Calculated properties

compound & space group & system & observed & functional & remark & highest phonon wavenumber at q = 0 (without LO–TO splitting) [cm⁻¹] \\
\hline
B1 InN & - & [110] axis strained by +3%, remaining dimensions unchanged & InN (F-43m): highest zone-centre phonon 457 cm⁻¹ (film, Raman scattering) & GFN1-xTB (tight binding) & without LO-TO splitting & 265 \\
CaMg2Sb2 & P-3m1, trigonal & under 4 GPa & - & PBEsol & without LO-TO splitting & 265 \\